trigonal silicon disulfide (SiS2) (P3_121, #152) by PBE -> volume per atom 22.3 Å3/atom [measured: SiS2 (I-42d): volume 21.34 Å³/atom (diffraction)]
HZO (HfZrO4), nanosheet by PW91 -> computed bandgap energy 4.53 eV
rutile TiO2 (P42/mnm), -3% biaxial strain in the (001) plane, other dimensions held by PBEsol -> average nearest-neighbor distance ⟨dNN⟩ 1.910 Å, shortest O nearest-neighbour distance 1.910 Å, longest O–neighbour distance in the first coordination sphere 1.925 Å
cubic LaLi2In (Fm-3m, #225), 0.5 GPa by PBE -> lowest zone-center optical phonon frequency (negative if imaginary) 96.03 cm-1
hexagonal Mo3TaS8 (P-6m2, #187) by PBEsol (remark: doubtful) -> density of states within about 0.4 eV of the Fermi energy 0.173 states/eV per atom
tetragonal Pb2ZnS2Te (I4mm, #107) by PBEsol+SOC -> computed bandgap energy 0.00 eV
rhombohedral KO3Cl (R3m, #160), same cell size and shape as KO3Br by PBEsol -> ⟨ε∞⟩ 2.288, n_avg (long-wavelength limit, mean over directions) 1.513, birefringence Δn (ne − no) -0.120 [measured: unstrained KO3Cl (P21/m): size of the birefringence 0.115 (at 589 nm); unstrained KO3Cl (monoclinic, P21/m): refractive index 1.409 (at 589 nm, lower of two listed indices)]
antiperovskite Sc3InN (Pm-3m), -1% biaxial strain in the (001) plane by PBEsol -> volume per atom 17.0 Å3/atom [measured: unstrained Sc3InN (Pm-3m): volume 17.60 Å³/atom (diffraction)]